Formula & Symmetry & Theory & Atomic volume [Å³ per atom] & experiment \\
\hline
platinum (Pt) & R$\bar{3}$m & r2SCAN & 15.4 & Pt (Fm-3m): volume = 15.09 Å³/atom (diffraction) \\
PbSbAsO$_{6}$ & P312 & LDA & 13.3 & - \\